{"formula": "RbGeO", "sg": "I4/mmm", "case": "at 1 GPa", "xc": "GGA-PBEsol", "volume [Å³/atom]": 24.5}
{"formula": "C9H9ClN2O2", "sg": "P-1", "case": "+1.6% biaxial strain in the (001) plane", "xc": "rVV10", "volume [Å³/atom]": 9.8, "expt.": "unstrained C9H9ClN2O2 (P-1): volume = 10.20 Å³/atom (298 K, diffraction)"}
{"formula": "TaW7", "sg": "P4/mmm", "xc": "EAM (force field)", "volume [Å³/atom]": 16.1}
{"formula": "Mg4SSe2Te", "sg": "C2", "xc": "PET-OMat-S (machine-learned potential)", "volume [Å³/atom]": 27.6}
{"formula": "Ca2Cu6P5", "sg": "I4/mmm", "xc": "GGA-PBEsol", "volume [Å³/atom]": 14.6}
{"formula": "CdRuNi2C", "sg": "P4/mmm", "case": "+4.5% uniaxial strain along [100]", "xc": "r²SCAN+rVV10", "volume [Å³/atom]": 12.1}
{"formula": "SrTiH4", "sg": "R-3m", "case": "at 4 GPa", "xc": "r²SCAN", "volume [Å³/atom]": 10.2}
{"formula": "HfNb2Si2C5", "sg": "R3m", "xc": "r²SCAN", "volume [Å³/atom]": 13.0}
{"formula": "WMnFeGa", "sg": "P4222", "xc": "r²SCAN", "volume [Å³/atom]": 12.5}
{"formula": "CSi4", "sg": "Imm2", "case": "+4.5% biaxial strain in the (001) plane", "xc": "MEAM (force field)", "volume [Å³/atom]": 17.0}
{"formula": "C6H6In2Br2Se4", "sg": "P-1", "case": "at 1 GPa", "xc": "HSE06+D3", "volume [Å³/atom]": 17.6}
{"formula": "TiTa2NiSi4", "sg": "Pmm2", "case": "at 6 GPa", "xc": "r²SCAN", "remark": "doubtful: it relaxed to a cell whose proportions differ from the given one's by over 8%", "volume [Å³/atom]": 14.0}
{"formula": "Ag2CaSnO4", "sg": "P2/m", "xc": "r²SCAN", "volume [Å³/atom]": 13.8}
{"formula": "BaAl4O7", "sg": "C2/c", "case": "+2.4% uniaxial strain along [001]", "xc": "GGA-PBEsol", "volume [Å³/atom]": 14.0}
{"formula": "In4AlN3As2", "sg": "Cm", "xc": "PET-OMat-S (machine-learned potential)", "volume [Å³/atom]": 19.1}
{"formula": "LaLiCdAs2", "sg": "P3m1", "case": "+0.75% biaxial strain in the (0001) plane", "xc": "GGA-PBEsol", "volume [Å³/atom]": 23.5}